Simulation summary

Compound & Symmetry & Case & Functional & Remark & Result & lab value \\
\hline
ordered Ge0.125Si0.875 & P1 & Al_{Si} center (site 6 of 14), 1 out of 28 & hybrid DFT (HSE06) & - & calculated largest energy gap near the Fermi level 0.896 eV; calculated HOMO-LUMO gap 0.000 eV & - \\
inverse spinel nickel ferrite & Imma & - & hybrid DFT (HSE06) & - & calculated largest energy gap near the Fermi level 2.267 eV; calculated HOMO-LUMO gap 2.267 eV; maximum local spin moment 4.215 μB & NiFe2O4 (inverse spinel, Fd-3m): ordered moment = 4.73 μB (for Fe, octahedral B site, neutron diffraction) \\
AgCu2BiF8 & I422 & Fe substituting for Cu, 1 in 4 & hybrid DFT (HSE06) & doubtful & calculated largest energy gap near the Fermi level 1.522 eV & - \\
antarcticite (CaH12O6Cl2) & - & neutral Va_{O} center (4-fold site), 42-atom simulation cell & hybrid DFT (HSE06) & - & calculated largest energy gap near the Fermi level 6.747 eV; calculated HOMO-LUMO gap 6.747 eV & - \\
ordered In0.25Ga0.75Sb & Pmm2 & neutral Ga_{Sb} center (next to 4 Ga), 32-atom simulation cell & hybrid DFT (HSE06) & - & calculated largest energy gap near the Fermi level 0.365 eV; calculated HOMO-LUMO gap 0.000 eV & undoped In0.25Ga0.75Sb (alloy, F-43m): band gap = 0.5 eV (polycrystal, 300 K, electrical and optical) \\
Cu3Nb2O8 & P-1 & - & hybrid DFT (HSE06) & not the ground state; doubtful & calculated largest energy gap near the Fermi level 2.872 eV & Cu3Nb2O8 (P-1): band gap = 2.5 eV (film, 145 nm, 295 K, UV-vis absorption edge) \\
beta-bismuth tantalate & - & P_{O} center (site 3 of 8), 1 out of 16 & N12-SX & - & calculated largest energy gap near the Fermi level 1.877 eV; calculated HOMO-LUMO gap 1.877 eV; total spin magnetic moment of the cell 1 μB; maximum local spin moment 0.372 μB & undoped BiTaO4 (P-1): band gap = 3.06 eV (powder, UV-vis diffuse reflectance) \\
Sr2CaO3 & Fddd & Sb_{Ca} center, 1 out of 4 & AK13 & - & calculated largest energy gap near the Fermi level 3.652 eV; calculated HOMO-LUMO gap 0.000 eV & - \\
corundum-type indium oxide & - & Y_{In} center, 1 out of 12 & hybrid DFT (HSE06) & - & calculated largest energy gap near the Fermi level 3.009 eV; calculated HOMO-LUMO gap 3.009 eV & undoped In2O3 (corundum type, R-3c): band gap = 3.0 eV (approximate) \\
zirconia (ZrO2) & P42/nmc & Ga_{Zr} center, 1 out of 8 & hybrid DFT (HSE06) & - & calculated largest energy gap near the Fermi level 5.258 eV; calculated HOMO-LUMO gap 0.000 eV; total spin magnetic moment of the cell 1 μB; maximum local spin moment 0.150 μB & undoped ZrO2 (tetragonal, P42/nmc): band gap = 5.8 eV \\
LiCd2InTe4 & I-42m & Sn_{In} center, 1 out of 4 & DD-RSH-CAM & doubtful: the k-mesh, or the interpolation on it, may be too coarse & calculated largest energy gap near the Fermi level 0.594 eV; total spin magnetic moment of the cell 1 μB; maximum local spin moment 0.157 μB & - \\
AuInCr4S8 & F-43m & neutral Va_{S} center (next to 3 Cr and 1 In), 28-atom simulation cell & hybrid DFT (HSE06) & - & calculated largest energy gap near the Fermi level 1.141 eV; calculated HOMO-LUMO gap 1.141 eV; total spin magnetic moment of the cell 24 μB; maximum local spin moment 3.055 μB & - \\
GaAl2N3 & C2/m & neutral Ga_{Al} center (site 2 of 2), 48-atom simulation cell & r²SCAN+D4 & - & calculated largest energy gap near the Fermi level 3.391 eV; calculated HOMO-LUMO gap 3.391 eV & GaAl2N3 (alloy, P63mc): band gap = 4.87 eV (film, optical transmittance and reflectance) \\
KBa2BiO5 & Immm & S_{O} center (next to 1 Bi), 1 out of 20 & DFT-PBEsol & - & calculated largest energy gap near the Fermi level 1.390 eV; calculated HOMO-LUMO gap 1.390 eV & - \\
cation-ordered rock salt lithium orthoniobate & - & As_{O} center (next to 5 Li and 1 Nb), 1 out of 16 & hybrid DFT (HSE06) & - & calculated largest energy gap near the Fermi level 1.611 eV; calculated HOMO-LUMO gap 1.557 eV; total spin magnetic moment of the cell 1 μB; maximum local spin moment 0.447 μB & - \\
pyrite-type GeN2 & - & - & CAM-B3LYP & - & calculated largest energy gap near the Fermi level 6.935 eV; calculated HOMO-LUMO gap 6.935 eV & - \\
wurtzite indium phosphide & P63mc & Mn_{In} center, 1 out of 18 & DD-PBE0 & - & calculated largest energy gap near the Fermi level 0.713 eV; total spin magnetic moment of the cell 4 μB; maximum local spin moment 3.965 μB & InP (P63mc): band gap = 1.42 eV (nanostructure, 300 K, photoluminescence) \\
Zn6S2Se3Te & P-4m2 & - & hybrid DFT (HSE06) & - & calculated largest energy gap near the Fermi level 2.125 eV; calculated HOMO-LUMO gap 2.125 eV & - \\
P4N3Cl11 & R3 & O substituting for N, 1 in 6 & hybrid DFT (HSE06) & doubtful: it relaxed to a cell whose proportions differ from the given one's by over 8% & calculated largest energy gap near the Fermi level 2.123 eV; calculated HOMO-LUMO gap 2.123 eV; total spin magnetic moment of the cell 1 μB; maximum local spin moment 0.213 μB & - \\
zinc blende silicon carbide & - & Mg_{Si} center, 1 out of 27 & DFT (r2SCAN) & - & calculated largest energy gap near the Fermi level 0.964 eV; calculated HOMO-LUMO gap 0.000 eV & undoped SiC (β (cubic, 3C), F-43m): band gap = 2.3 eV \\
Ga4BNP4 & Cm & - & hybrid DFT (HSE06) & - & calculated largest energy gap near the Fermi level 1.230 eV; calculated HOMO-LUMO gap 1.230 eV & - \\
Te2Se & - & neutral Va_{Te} center (3-fold site) in a sheet, 48-atom simulation cell & DFT (r2SCAN) & - & calculated largest energy gap near the Fermi level 0.907 eV; calculated HOMO-LUMO gap 0.907 eV & - \\
Mg2Sn2GeO8 & C2/m & - & DFT (r2SCAN) & - & calculated largest energy gap near the Fermi level 2.946 eV; calculated HOMO-LUMO gap 2.946 eV & - \\
CsTe4 & P21/c & neutral Te interstitial, 40-atom cell & DFT (r2SCAN) & - & calculated largest energy gap near the Fermi level 0.704 eV; calculated HOMO-LUMO gap 0.704 eV & - \\